We ran r2SCAN+rVV10 on a Ge1 In1 Te2(101̄1) slab (No. 166) and found that its surface energy γ is 0.41 J/m2.
We ran DFT-r2SCAN on Ge1 Hf1 O9 Sr3 Ti1 (No. 156) and found that its net magnetization is 0.00 Bohr magnetons per atom.
When a Sb1 Sc1 Si1(113) slab (No. 129) is calculated with DFT-r2SCAN, the work function Φ is 4.58 eV.
When Be16 Se19 Zn4 (No. 82) is calculated with DFT-HSE06, the calculated band-gap energy is 3.19 eV.
When a silver interstitial defect (Agᵢ) in K3 Se4 V1 (No. 19) is calculated with r2SCAN+rVV10, the interstitial silver binding energy is 0.00 eV, the effective volume of one added silver atom is 9.0 Å^3 and the Δμ_tot of the cell upon incorporation of a single Ag atom is 1 μ_B.
We ran DFT-r2SCAN on N9 Ti12 Zn8 (No. 147) and found that its calculated density is 6.00 g/cm^3, its energy relative to competing phases is 29 meV atom⁻¹, its cohesive energy of the solid is 5.11 eV atom⁻¹ and its density of states at the Fermi energy is 0.31 per eV per atom.
When B1 C1 P1 Si1 (No. 31) is calculated with r2SCAN+rVV10, the bulk elastic modulus is 196 GPa.
When Al1 Ba1 O6 Sr1 Ta1 (No. 194) is calculated with an optimally tuned hybrid with spin-orbit coupling, the calculated band-gap energy is 4.78 eV.
When a Se4 Si1 Sn1(110) slab (No. 82) is calculated with r2SCAN+rVV10, the IP is 5.78 eV.
We ran DFT-r2SCAN on O5 V2 (No. 151) and found that its volume per atom is 15.0 A^3/atom. As measured, O5 V2 (Pmmn) has a volume of 12.80 Å³/atom (292 K, diffraction).
We ran DFT-r2SCAN on a Cu2 Pa1 Rb1 S4(010) slab (No. 40) and found that its IP is 4.18 eV.
We ran DFT-r2SCAN on V7Hg2 (I4/mmm) and found that its net magnetization is 0.00 Bohr magnetons per atom.